DFT results

AsSiTa(100) (P4/nmm), 7.0 Å thick film / DFT-PBEsol / density of states within about 0.2 eV of the Fermi level 0.637 states/eV per atom
thortveitite-type Ge2In2O7(110) (C2/m), 15.7 Å thick film / PBE0@PBE / calculated smallest direct gap 4.311 eV; vs observed: bulk Ge2In2O7 (C2/m): band gap 4.43 eV
hexagonal close-packed Ag / EAM (force field) / volume 17.0 Å³/atom; vs observed: volume 17.81 Å³/atom (diffraction)
PtS2, neutral S-on-Pt antisite in a sheet, 36-atom cell / DFT-HSE06 / ionization energy 6.10 eV